First-principles data

With DFT (r2SCAN), we obtain for Sc₃Te in Cmcm a magnetic moment of 0.2 μB/atom.

With DFT (r2SCAN), we obtain for PbPuTiO6 in P-31c a magnetic moment of 0.2 μB/atom.

With r²SCAN+U, we obtain for FeTi₂(PO₄)₃ in R-3c a magnetic moment of 0.3 μB/atom.

Calculations on L12 Fe₃Ge with DFT (r2SCAN) yield a magnetic moment of 1.9 μB/atom. When it is measured, the saturation moment per atom is 1.65 μB (cubic).

Calculations on Ba₆InN in C2/m with r²SCAN+rVV10 yield a magnetic moment of 0.2 μB/atom.

Calculations on NiCo₅S₈ in F-43m with DFT (r2SCAN) yield a magnetic moment of 0.1 μB/atom.

With DFT (r2SCAN), we obtain for Eu₃NbO₆ in P2₁/c a magnetic moment of 2.0 μB/atom.

With DFT (r2SCAN), we obtain for MnNb₄S₈ in P6₃/mmc a magnetic moment of 0.3 μB/atom. When MnNb4S8 (P63/mmc) is measured, the saturation moment per atom is 0.3231 μB (2H-NbS2 intercalate with 2a x 2a Mn superstructure, single crystal, 2 K, SQUID-VSM magnetometry).

With DFT (r2SCAN), we obtain for Y-123 (yttrium barium cuprate) a magnetic moment of 0.0 μB/atom.

With r²SCAN+rVV10, we obtain for Sr₄Ir in Cmce a magnetic moment of 0.0 μB/atom.

With DFT (r2SCAN), we obtain for CrNiAs in P-62m a magnetic moment of 1.1 μB/atom. When it is measured, the net moment is 0.37 μB/atom (at 4.2 K, from magnetisation, by an Arrott plot, on a polycrystal).

With DFT (r2SCAN), we obtain for CuCrS₂ (copper chromium disulfide) in R3m a magnetic moment of 0.0 μB/atom.